| crystal | space group | system | experimental value | theory | remark | highest-frequency Γ mode without LO–TO splitting [cm^-1] |
|---|---|---|---|---|---|---|
| tetragonal CeRu2Si2 | I4/mmm | -1% biaxial strain in the (001) plane | - | SevenNet-0 (machine-learned potential) | without LO-TO splitting | 351 |
| trigonal Ga3AlAs4 | P3m1 | +3.6% uniaxial strain along [0001] | - | PBEsol | without LO-TO splitting | 346 |
| AlB2-type HfB2 | P6/mmm | - | - | LDA | without LO-TO splitting | 837 |
| β-Sn | - | +1% biaxial strain in the (001) plane | unstrained Sn (β-Sn, I41/amd): highest zone-centre phonon = 132.5 cm⁻¹ (Γ5 mode, neutron scattering) | PW91 | without LO-TO splitting | 119 |
| galena (PbS) | - | +1.5% biaxial strain in the (001) plane, other dimensions held | unstrained PbS (Fm-3m): highest zone-centre phonon = 65.04 cm⁻¹ (300 K, zone-centre TO phonon) | optB86b-vdW | without LO-TO splitting | 68 |
| Ti2TaNbRu4 | P4/mmm | - | - | PET-OMAD-S (machine-learned potential) | without LO-TO splitting | 292 |
| anatase-type ZrO2 | I4_1/amd | +0.5% uniaxial strain along [001] | unstrained ZrO2 (monoclinic, P21/c): highest zone-centre phonon = 757 cm⁻¹ (highest Raman-active mode, Raman spectroscopy) | PBEsol | without LO-TO splitting | 618 |
| InS | - | nanosheet, +0.75% biaxial strain in its plane | - | PET-OMat-S (machine-learned potential) | without LO-TO splitting | 271 |
| trigonal SnSi5 | P3m1 | +1% biaxial strain in the (0001) plane, other dimensions held | - | GFN1-xTB (tight binding) | without LO-TO splitting | 457 |
| rhombohedral MgZnO2 | R3m | +1.5% biaxial strain in the (0001) plane, other dimensions held | - | rigid-ion Morse (force field) | without LO-TO splitting | 623 |
| orthorhombic LiAlO2 | Cmmm | on the lattice of LiGaO2 | - | SevenNet-l3i5 (machine-learned potential) | without LO-TO splitting | 676 |
| behierite (BTaO4) | - | - | - | LDA | without LO-TO splitting | 1027 |
| wurtzite GaN | P63mc | +2.4% biaxial strain in the (0001) plane | unstrained GaN (P63mc): highest zone-centre phonon = 692 cm⁻¹ (300 K, inelastic x-ray scattering) | SevenNet-0 (machine-learned potential) | without LO-TO splitting | 626 |
| monoclinic GeHf5N8 | Pm | - | - | PET-MAD-S 1.6 (machine-learned potential) | without LO-TO splitting | 861 |
| Ba2ZrPbO6 | P4/mmm | - | - | MACE-MPA-0 (machine-learned potential) | without LO-TO splitting | 634 |
| rhombohedral In2TeSe | R3m | - | - | LDA | without LO-TO splitting | 220 |